Calculated properties

Formula & Symmetry & Case & Theory & Remark & Result & lab value \\
\hline
O2 Sr1 & Cmcm, no. 63 & under uniaxial strain of +0.75% in the [001] direction & PET-MAD-S 1.6 (machine-learned potential) & doubtful: it relaxed to a cell whose proportions differ from the given one's by over 8% & volume per atom 17.2 Å³ per atom & unstrained O2 Sr1 (I4/mmm): volume = 13.76 Å³/atom (diffraction) \\
Al1 Co2 Ga2 Ir1 & I4mm, no. 107 & - & HSE06 & doubtful & volume per atom 12.7 Å³ per atom & - \\
Al2 In1 N1 P2 & Cm, no. 8 & - & LDA & - & enthalpy of formation -0.60 eV/atom & - \\
Al1 Cu2 In1 O4 & C2/m, no. 12 & - & PBEsol & - & elastic Debye temperature θ$_{D}$ 446.4 K & - \\
Li1 S8 & C2/m, no. 12 & - & rVV10 & - & ρ$_{calc}$ 2.268 g/cm³; average nearest-neighbor distance 1.997 Å; a 10.36 Å; b-axis length 7.759 Å; c 5.234 Å; angle β between the conventional lattice vectors a and c 113.5 deg & - \\
Ag1 In1 S2 & Pmn2$_{1}$, no. 31 & - & LDA & doubtful: it includes the strain energy of another functional's geometry & enthalpy of formation -0.40 eV/atom & - \\
Ni1 Si1 & P4/nmm, no. 129 & - & r2SCAN & - & electronic density of states near the Fermi level (within about 0.2 eV) 0.268 states/eV per atom; avg. Fermi velocity v$_{F}$ 5.992 10⁵ m/s & - \\
AgZn2AlS4 & I-42m & - & optB86b-vdW & - & hole effective mass (harmonic mean over directions) 0.566 m_e & - \\